DFT (LDA) run on TaNi2Si2 in I4/mmm finished: cell volume per atom = 12 Å³/atom
vdW-DF-cx run on fluorite-type AuIn2 finished: cell volume per atom = 24 Å³/atom [observed: volume = 22.91 Å³/atom (diffraction)]
DFT (LDA) run on CaNiSn in P4/nmm finished: cell volume per atom = 21 Å³/atom
MS-B86bl run on CdPdAu6 in I4/mmm finished: cell volume per atom = 17 Å³/atom
rVV10 run on Bi3SbS3Te3 in Pm, -0.8% uniaxial strain along [010] finished: cell volume per atom = 31 Å³/atom
DFT-r2SCAN run on LuC8 in P6/mmm finished: cell volume per atom = 10 Å³/atom
r²SCAN+SOC run on Sc3SiTe2 in C2/m finished: cell volume per atom = 24 Å³/atom
DFT-PBEsol run on Ca4Ag in I4/m finished: cell volume per atom = 34 Å³/atom